{"formula": "CdHgSeTe", "sg": "P3m1", "xc": "Stillinger-Weber (force field)", "Voigt–Reuss–Hill shear modulus [GPa]": 19.50, "modulus of elasticity (Hill average) [GPa]": 51.36, "elastic constant C11 [GPa]": 74.46, "elastic constant C12 [GPa]": 35.41, "elastic constant C13 [GPa]": 30.77, "elastic constant C33 [GPa]": 77.18}
{"formula": "Cd2SSe", "case": "nanosheet", "xc": "PBEsol", "ionization potential (IP) [eV]": 4.92}
{"formula": "AgAl5S8", "sg": "F-43m", "case": "at 3 GPa", "xc": "PBE+D3(BJ)", "V/N [Å3/atom]": 17.6}
{"formula": "monoclinic B6N5P", "sg": "#8", "xc": "PBE", "V/N [Å3/atom]": 6.9}
{"formula": "hexagonal WSiC2", "sg": "#186", "case": "under uniaxial strain of -4.5% in the [0001] direction, other dimensions fixed", "xc": "MACE-MPA-0 (machine-learned potential)", "E(ε) − E(0) [meV atom⁻¹]": 18.63, "uniaxial tensile stress (negative in compression) [GPa]": -12.25}
{"formula": "rhombohedral CoV2RuO6", "sg": "#146", "case": "biaxially strained by -1% in the (0001) plane", "xc": "MACE-MPA-0 (machine-learned potential)", "V/N [Å3/atom]": 10.5}
{"formula": "orthorhombic BaNiF4", "sg": "#36", "xc": "RPBE", "largest on-site spin moment [Bohr magnetons]": 1.704, "lab value": "ordered moment 1.96 μB (orthorhombic, for Ni, 4.2 K)"}
{"formula": "Sb2S3", "case": "sheet, -0.8% uniaxial strain along a shortest lattice vector", "xc": "PBE", "theoretical Eg (direct) [eV]": 1.052}
{"formula": "trigonal In7AlP3Sb5", "sg": "#156", "case": "biaxially strained by +2.4% in the (0001) plane", "xc": "PET-OMAD-S (machine-learned potential)", "E(ε) − E(0) [meV atom⁻¹]": 9.329, "average in-plane stress (σxx + σyy)/2 (tensile > 0) [GPa]": 2.043}
{"formula": "Ca2TiSiO6", "sg": "Fm-3m", "xc": "PBEsol", "hole effective mass (harmonic mean over directions) [m_0]": 1.030}
{"formula": "monoclinic Sn4SiGe3", "sg": "#8", "case": "biaxially strained by -3% in the (001) plane", "xc": "PW91", "V/N [Å3/atom]": 28.5}
{"formula": "monoclinic MgZn2O3", "sg": "#8", "case": "biaxially strained by -1.2% in the (100) plane", "xc": "PBE+D3", "theoretical E_gap [eV]": 1.57, "lab value": "MgZn2O3 (alloy, P63mc): band gap 3.99 eV (film, optical transmission)"}